Calculated properties

We ran DFT-PBEsol on a 2D sheet of antimony (-1% in-plane biaxial strain) (remark: doubtful) and found that its work function is 3.8 eV.
We ran DFT-PBEsol on ScB2N3 (C2/m) and found that its volume is 9 Å³ per atom.
When Hg3Sb2 (Pn-3m, #224) (lattice parameters set to Cd3Sb2 values) is calculated with PBE+D4, the calculated band gap is 0.0 eV.
We ran SevenNet-0+D3(BJ) (machine-learned potential) on ordered Sr0.5Ca0.5HfO3 (P4/mmm, #123) (remark: without LO-TO splitting) and found that its top optical phonon is 818 cm⁻¹.
We ran SevenNet-0 (machine-learned potential) on SnGeSi2O8 (C2) (-0.8% uniaxial strain along [100]) and found that its energy relative to the unstrained cell is 0.111 meV/atom and its uniaxial stress, positive in tension is -0.256 GPa.
We ran r2SCAN+rVV10 on a 2D sheet of HfTaS2Te2 (-0.5% in-plane biaxial strain) and found that its density of states within about 0.2 eV of the Fermi level is 0.463 states/eV per atom, its energy relative to the unstrained cell is 0.656 meV/atom and its mean in-plane stress, positive in tension is -0.420 N/m.
When Sc3TaO7 (C222_1, #20) is calculated with DFT-PBE (remark: doubtful: it includes the strain energy of another functional's geometry), the energy of formation is -3.3 eV per atom.
When Au2GaBSi2 (P-6m2, #187) is calculated with PET-OMAD-S (machine-learned potential), the energy of formation is 0.6 eV per atom.
We ran SevenNet-l3i5 (machine-learned potential) on SrCaPb2O6 (Imm2) and found that its energy of formation is -1.7 eV per atom.
We ran DFT-PBE on Ag2PdO2 (Immm) (+2.4% biaxial strain in the (001) plane) and found that its lattice constant a is 3.118 Å, its lattice constant b is 4.675 Å, its lattice constant c is 9.927 Å, its density is 8.129 g/cm³, its mean distance to the nearest neighbour is 2.177 Å and its shortest distance from Pd to its first shell of neighbours is 2.070 Å. Experiment gives Ag2PdO2 (Immm) a = 3.008, b = 4.555, c = 9.898 Å (diffraction, on the paper's own axes).
We ran rev-vdW-DF2 on TiMoTe4 (P-6m2) (-1% uniaxial strain along [1-100]) and found that its mean transverse strain is 0.336 %.
When α-HScO2 (Pnma) is calculated with SevenNet-0 (machine-learned potential), the volume is 10 Å³ per atom.